At the PBEsol level, Ce2HfO6 [P-3m1] (remark: doubtful) shows an average electron effective mass of 4.85 m₀.
At the LDA level, La3FeAl2O9 [P4/mmm] shows a mean density of states in a window of roughly ±0.4 eV centred on E_F of 0.186 states/eV per atom and a spin polarisation near the Fermi level of -60.41 %.
According to HSE06@PBE, Ga3AlN4 [Amm2] (+2% uniaxial deformation along [010]) has a computed lowest direct bandgap of 3.433 eV. In experiments on Ga3AlN4 (alloy, P63mc), the band gap is 3.95 eV (film, 106 nm, 300 K, spectroscopic ellipsometry).
At the AM05 level, YSc6InN8 [C2/m] (at 12 GPa) shows a computed lowest direct bandgap of 0.262 eV.
At the r2SCAN level, Ca4VNbO8 [Cmmm] shows a magnetic moment per atom of 0.00 μB/atom.
At the r2SCAN level, Hf3N2O3 [Cmcm] shows a length of lattice vector a of 4.022 Å, a lattice parameter b of 10.46 Å, a lattice constant c of 10.49 Å, a volumetric mass density of 9.206 g/cm^3, an average nearest-neighbor distance of 2.079 Å and a shortest O–neighbor distance in the first coordination shell of 2.056 Å.
At the LDA level, layered Li2MnO3 [C2/m] (pressurized to 12 GPa) shows a longest Mn–neighbour distance in the first coordination sphere of 1.864 Å and a volume change of -7.436 %.
According to LDA, InPbSi [P6_3/mmc] (pressurized to 1 GPa) has a volume of 22.7 Å³/atom.
According to PBE, Al4Sb3Bi [P-4m2] has an elastic stiffness coefficient c13 of 34.04 GPa, an elastic stiffness coefficient c33 of 71.39 GPa, an elastic stiffness coefficient c44 of 34.22 GPa, a Poisson's ratio (Hill) of 0.256, an aggregate compressional wave velocity V_P of 4.264 km s⁻¹ and an isotropic aggregate V_S of 2.442 km s⁻¹.
At the PET-OMAD-S (machine-learned potential) level, PtNiSi2 [Pmc2_1] (-3.6% uniaxial deformation along [010]) shows a volume of 13.2 Å³/atom.
According to PBEsol, GdScTe2 [R-3m] (+0.8% uniaxial deformation along [1-100]) has a lattice constant c of 20.61 Å, a volumetric mass density of 7.096 g/cm^3, an average nearest-neighbor distance of 2.956 Å, a shortest Gd–neighbor distance in the first coordination shell of 3.064 Å, a longest Gd–neighbour distance in the first coordination sphere of 3.066 Å and an average transverse strain of -0.325 %.
At the PBEsol level, BiSc2InN4 [P4/mmm] (-2% (001) biaxial strain) shows a length of lattice vector a of 4.582 Å, a lattice constant c of 4.784 Å, a volumetric mass density of 7.764 g/cm^3, an average nearest-neighbor distance of 2.291 Å, a shortest Sc–neighbor distance in the first coordination shell of 2.291 Å and a longest Sc–neighbour distance in the first coordination sphere of 2.392 Å.
According to PBEsol, MgNiTe4 [P2_1/c] has a length of lattice vector a of 6.670 Å, a lattice parameter b of 6.656 Å, a lattice constant c of 6.690 Å, a volumetric mass density of 6.635 g/cm^3, an average nearest-neighbor distance of 2.630 Å and a β angle of the conventional unit cell of 90.67 deg.
According to PBEsol, LuCuNCl [P3m1] has a computed bandgap of 1.52 eV.
According to PBEsol, WCoNi2 [Pmmm] (remark: not the ground state) has a volume of 11.6 Å³/atom.
At the PBE level, IrCo [C2/m] shows a volumetric mass density of 16.28 g/cm^3, an average nearest-neighbor distance of 2.594 Å, a length of lattice vector a of 9.567 Å, a lattice parameter b of 2.686 Å, a lattice constant c of 4.497 Å and a β angle of the conventional unit cell of 117.5 deg.
According to PET-OMat-S (machine-learned potential), FeCoMn2 [Fm-3m] has an aggregate compressional wave velocity V_P of 5.767 km s⁻¹, an isotropic aggregate V_S of 3.410 km s⁻¹ and a Debye temperature derived from elastic moduli of 501.9 K.
According to PET-OMat-S (machine-learned potential), TiTaMo4 [Amm2] has a ΔH_f of -0.11 eV per atom.
According to PET-OMat-S (machine-learned potential), Lu2Pd2Si [P4/mbm] has a softest optical mode frequency at q = 0 (negative if unstable) of 18.71 cm^-1.
According to GW (G0W0 from PBE), TaO2F [P4/mmm] (-3.6% uniaxial deformation along [001]) has a computed bandgap of 3.11 eV. As measured, unstrained TaO2F (Pm-3m) has an optical gap of 4.1 eV (powder, diffuse reflectance).
According to PBE, spherocobaltite (CoCO3) (+1.5% uniaxial deformation along [0001]) has a maximum atom-resolved spin moment of 2.491 Bohr magnetons, an elastic strain energy of 0.752 meV atom⁻¹ and an axial stress under uniaxial loading (tensile positive) of 1.674 GPa.
According to LDA, Sc2YN3 [P-3m1] has a ΔH_f of -2.28 eV per atom.
According to GW (G0W0 from PBE), InAlP2 [P3m1] has a computed lowest direct bandgap of 2.353 eV. Experimentally, Al0.5In0.5P (alloy, F-43m) has a smallest direct gap of 2.69 eV (film, 5 K).
According to PBEsol, Si2N2O [Cmc21] (-3% biaxial strain in the (001) plane) has an elastic strain energy of 20.24 meV atom⁻¹ and a mean in-plane normal stress in the tension-positive convention of -8.468 GPa.
According to PBEsol, Hf3W2Si3 [P6_3/mcm] has a ΔH_f of -0.67 eV per atom.
At the PBE level, Ruddlesden–Popper Li2SrTa2O7 [I4/mmm] shows a ΔH_f of -2.80 eV per atom.
At the PBEsol level, layered perovskite Sr2MoO4 [I4/mmm] (+2.4% uniaxial strain along [110]) shows a volume of 13.8 Å³/atom.
At the revPBE level, NiAuMg2 [P4/mmm] (+1% biaxial strain in the (110) plane) shows a mean density of states in a window of roughly ±0.2 eV centred on E_F of 0.465 states/eV per atom and an average Fermi velocity of 6.605 10⁵ m/s.
At the rSCAN level, Cd4S3Se [P3m1] shows a computed lowest direct bandgap of 1.257 eV.
At the r2SCAN level, L10 NiCu [P4/mmm] (remark: doubtful) shows a mean density of states in a window of roughly ±0.2 eV centred on E_F of 1.030 states/eV per atom.
According to PBEsol, Ga3Sb2As [P3m1] has a mean density of states in a window of roughly ±0.2 eV centred on E_F of 0.030 states/eV per atom.
At the PBEsol level, InAlCdO4 [R3m] shows a ΔH_f of -1.96 eV per atom.